Computed values

At the r2SCAN meta-GGA level, Pu1 Ru1 (space group Pm-3m, No. 221) (under uniaxial strain of +2.4% in the [110] direction) (remark: doubtful) shows a computed band gap of 0.0 eV. Measurements on CeVO4 (I41/amd) find a band gap of 1.8 eV (powder, diffuse reflectance). At the DFT (PBEsol) level, scheelite CeVO4 shows a computed band gap of 0.0 eV. According to HSE06 hybrid DFT, a sheet of S6 Sn2 Zr1 has a computed band gap of 1.9 eV. As measured, W0.5Mo0.5Se2 (monolayer, P63/mmc) has an optical gap of 1.63 eV (monolayer, 12 K, photoluminescence). According to DFT-LDA, ordered W0.5Mo0.5Se2 (space group Amm2, No. 38) has a computed band gap of 1.0 eV. At the DFT-LDA level, In3Ba2SrAsSb2 (space group Amm2) (on the lattice of Na3Ba2SrAsSb2) shows a computed band gap of 0.0 eV. At the HSE06 hybrid DFT level, Al4 Co3 (space group I4/mmm, No. 139) (under biaxial strain of -0.75% in the (001) plane) shows a computed band gap of 0.0 eV. At the DFT (PBEsol) level, In1 Ru2 Ti2 (space group P4/mbm, No. 127) (lattice parameters set to Ti2Ni2In values) shows a computed band gap of 0.0 eV. According to DFT (PBEsol), Co3 O6 Rb1 (space group C2/m, No. 12) (under biaxial strain of -1% in the (010) plane) has a computed band gap of 0.0 eV. At the DFT-LDA level, Cd1 Pb2 S1 Sn1 Te3 (space group Pm, No. 6) shows a computed band gap of 0.0 eV. At the DFT-LDA level, C6N6S3 (space group P21) shows a computed band gap of 1.1 eV. At the r²SCAN+D3(BJ)-ATM level, C7H8O2Te (space group P-1) (at 1 GPa) shows a computed band gap of 2.0 eV. According to WC, MgCuGaTe3 (space group Cm) (on the lattice of MgCuInTe3) has a computed band gap of 0.2 eV.